Calculations on Ti7MnGe4 [C2/m] (-0.8% biaxial strain in the (001) plane) with r²SCAN yield a volume of 15.3 Å³/atom. With EAM (force field), we obtain for TiMo2 [Cmcm] a volume of 16.1 Å³/atom. Calculations on InAgZr [F-43m] with SG4 yield a volume of 22.0 Å³/atom. With r²SCAN, we obtain for InAuSc2 [P4/mmm] (at 2 GPa) a volume of 20.5 Å³/atom. With rVV10, we obtain for GaCl2I [P-1] (at 0.5 GPa) a volume of 30.1 Å³/atom. With PBEsol, we obtain for Pt8Ta [I4/mmm] a volume of 15.2 Å³/atom. Calculations on Sr2KAsO [P4/mmm] with PBEsol yield a volume of 24.4 Å³/atom. Experimentally, unstrained Ni3Nb (Pmmn) has a volume of 12.32 Å³/atom (diffraction). With PET-OMat-S (machine-learned potential), we obtain for δ-Ni3Nb (+0.8% biaxial strain in the (010) plane) a volume of 12.5 Å³/atom. With PBEsol, we obtain for AlCo2Si2 [P-3m1] a volume of 12.0 Å³/atom. Calculations on TiTa2NbC2 [Pm] with HSE06 yield a volume of 13.6 Å³/atom. Calculations on Al9CuMo2 [P312] with PBEsol yield a volume of 14.9 Å³/atom. With optB88-vdW, we obtain for AlGa2B2N5 [Imm2] (at 6 GPa) a volume of 8.8 Å³/atom.